First-principles data

Experiment gives HfO3Pb (perovskite, Pbam) a band gap of 3.4 eV (optical measurement). According to DFT (LDA), cubic perovskite HfO3Pb has a theoretical min. direct gap of 2.360 eV.
According to DFT (PBEsol), O8ScTa2Y (P2) (biaxial ε∥ = -0.8%, (001) plane) (remark: doubtful) has a hole eff. mass (directional harmonic avg.) of 2.333 m_0.
According to DFT (LDA), Fe4PbSi3 (R3) has a ρ of 8.712 g/cm³, a mean nearest-neighbor separation of 2.317 angstrom, a length of lattice vector a of 6.432 angstrom, a length of lattice vector c of 8.217 angstrom and an average of the 13 shortest interatomic distances from the Pb site of 2.714 angstrom.
According to DFT (PBE), LaO4Ta (P-4m2) (with the lattice vectors of YTaO4) has a mean nearest-neighbor separation of 2.147 angstrom and an average of the 4 shortest interatomic distances from the La site of 2.282 angstrom.
According to DFT (PBEsol), Ag2TaNbO6 (R3) (+3% biaxial strain in the (0001) plane, other dimensions held) has a strain energy per atom of 22.00 meV/atom and an average in-plane normal stress (+ tensile, − compressive) of 9.070 GPa.
At the RPBE level, Au2In (P63/mmc) shows a density of electronic states g(E) within roughly 0.2 eV on either side of the Fermi level of 0.238 states/eV per atom.
In the lab, Fe2Hf (Fd-3m) shows a saturation moment per atom of 0.973 μB (MgCu2 type). According to DFT (PBEsol), Fe2Hf (Fd-3m) has a magnetic moment of 1.02 μB per atom.
According to DFT (PBE), O7Sc3Ta (C2221) (biaxial ε∥ = +2%, (001) plane) (remark: doubtful) has a hole eff. mass (directional harmonic avg.) of 1.584 m_0.